When As2Te9Cl4 (space group #5) is calculated with HSE06, the calculated band gap is 1.36 eV.
When CuCd2InS4 (space group #121) is calculated with HSE06, the calculated band gap is 1.50 eV.
When NaReO4 (space group F-43m) is calculated with r2SCAN, the calculated band gap is 5.13 eV.
We ran HSE06 on NaGaH4 (space group #40) and found that its calculated band gap is 6.08 eV.
When cubic K3Bi (space group #225) is calculated with HSE06, the calculated band gap is 0.78 eV.
When ZrS2 (space group P63mc) is calculated with HSE06, the calculated band gap is 1.78 eV. Measurements on ZrS2 (P-3m1) find a band gap of 1.78 eV (single crystal, optical absorption).
We ran r2SCAN on LuCu5 (space group #216) and found that its calculated band gap is 0.00 eV.
When beta-YF3-type LuF3 is calculated with HSE06, the calculated band gap is 9.99 eV.
We ran PBE on KBaInP2 (space group #36) and found that its calculated band gap is 0.42 eV.
When MnGaAsTe (space group #115) is calculated with HSE06, the calculated band gap is 0.00 eV.
When SbAsTe3 (space group #1) is calculated with HSE06+D3, the calculated band gap is 0.26 eV.
When Ba2IrCl (space group #166) is calculated with HSE06, the calculated band gap is 1.05 eV.
We ran r2SCAN on Na2RuF6 (space group #162) and found that its calculated band gap is 0.71 eV.
When CaMoN2 (space group #160) is calculated with HSE06, the calculated band gap is 0.68 eV.
We ran r²SCANh on Li2ZnAl2S5 (space group #4) and found that its calculated band gap is 4.68 eV.
We ran PBE on GdPt2Sn (space group #194) and found that its calculated band gap is 0.00 eV.
We ran HSE06 on NaMn2FeO6 (space group #26) and found that its calculated band gap is 2.68 eV.
We ran HSE06 with spin-orbit coupling on Ba3Si2B6O16 (space group #2) and found that its calculated band gap is 7.37 eV.
We ran r²SCAN+rVV10 on HgB2S4 (space group P21/c) and found that its calculated band gap is 2.38 eV.
When Hg2MoSe2 (space group #156) is calculated with HSEsol, the calculated band gap is 0.36 eV.
We ran HSE06 on SrAl2P2 (space group #194) and found that its calculated band gap is 0.69 eV.
We ran r2SCAN on MgFe2S4 (space group #160) and found that its calculated band gap is 0.07 eV.
We ran r2SCAN on LuBi (space group #221) and found that its calculated band gap is 0.00 eV. Experimentally, LuBi (Fm-3m) has a band gap of 0 eV (metallic, no gap).
When MgS2O7 (space group Imm2) is calculated with HSE06, the calculated band gap is 7.27 eV.